Simulation summary

Task: estimate the GAM result for CdHg3Se2Te2 in Cmm2, No. 35.
Answer: volume 35.8 Å³ per atom

Q: What does HSE give for Ga5AsSb4 in Cm?
A: The volume is 27.7 Å³ per atom.

Q: What does LDA give for Co2VSi2 in I4/mmm, No. 139?
A: The volume is 11.8 Å³ per atom.

Task: estimate the GFN1-xTB (tight binding) result for In2GaN3 in P-3m1 (at 10 GPa).
Answer: volume 12.2 Å³ per atom

Measurements on ZrC (Fm-3m) find a volume of 12.98 Å³/atom (298 K, diffraction).
Task: estimate the rSCAN result for B1 zirconium(IV) carbide.
Answer: volume 13.0 Å³ per atom

Task: estimate the TM result for MgRh2AgB in P4/mmm, No. 123.
Answer: volume 14.1 Å³ per atom

Q: What does vdW-DF3-opt1 give for Cu2Te (dicopper telluride) in P43212, No. 96?
A: The volume is 18.6 Å³ per atom.

Task: estimate the MACE-MPA-0 (machine-learned potential) result for K2WOCl5 in I4mm, No. 107.
Answer: volume 28.9 Å³ per atom